Computed values

| compound | space group | case | method | calculated band gap [eV] | expt. |
|---|---|---|---|---|---|
| ordered Zr0.5Ti0.5O2(100) surface | P-42_1m, #113 | 9.4 Å thick film | DFT (LDA) | 2.92 | bulk Zr0.5Ti0.5O2 (alloy, Pbcn): band gap 3.65 eV (diffuse reflectance at room temperature) |
| Mg3SiGe | Pmc2_1, #26 | - | DFT-PBEsol | 0.00 | - |
| ordered Al0.25In0.125Ga0.625As0.875Sb0.125 | Pm, #6 | - | M06-SX | 0.53 | - |
| Hf6Sb2As | - | (10-10) thin film, thickness ≈ 13 Å, indices referred to the ordered cell | hybrid DFT (HSE06) | 0.00 | - |
| Al6AuLa2Ge4(10-11) surface | R-3m, #166 | 7.3 Å thick film | GAM | 0.00 | - |
| AuAsTe | Pca2_1, #29 | freestanding sheet, 2L | optB88-vdW | 0.52 | - |
| Zn5FeSc6(001) surface | Immm, #71 | 6.9 Å thick film | hybrid DFT (HSE06) | 0.00 | - |
| Al4CoY2Ge2 | - | (001) thin film, roughly 10 angstroms thick, using the ordered phase's crystallographic axes, outermost yttrium atoms replaced by scandium | LDA+SOC | 0.00 | - |
| BiInAu2Ba(100) surface | I-4m2, #119 | 7.0 Å thick film | hybrid DFT (HSE06) | 0.00 | - |
| Sn2HfS6 | C2/m, #12 | - | LDA (VWN) | 0.52 | - |
| Zr6CO2 | - | (10-10) thin film, thickness ≈ 15 Å, indices referred to the ordered cell | DFT (r2SCAN) | 0.00 | - |
| CuAgF3(100) surface | Pnma, #62 | 5.5 Å thick film | DFT (r2SCAN) | 0.52 | - |
| VSnSe4 | P-1 | - | PBEsol+DMFT | 0.00 | - |
| ordered PbSe0.4Te0.6 | I4/mmm, #139 | - | hybrid DFT (HSE06) | 0.86 | - |
| PdFr2H6(110) surface | Fm-3m, #225 | 6.4 Å thick film | MS1 | 4.24 | - |
| ScAl2 | P63/mmc | (10-10) surface, 13.8 Å film | hybrid DFT (HSE06) | 0.00 | bulk ScAl2 (C15 (Cu2Mg type), Fd-3m): band gap 0 eV (a metal, no gap) |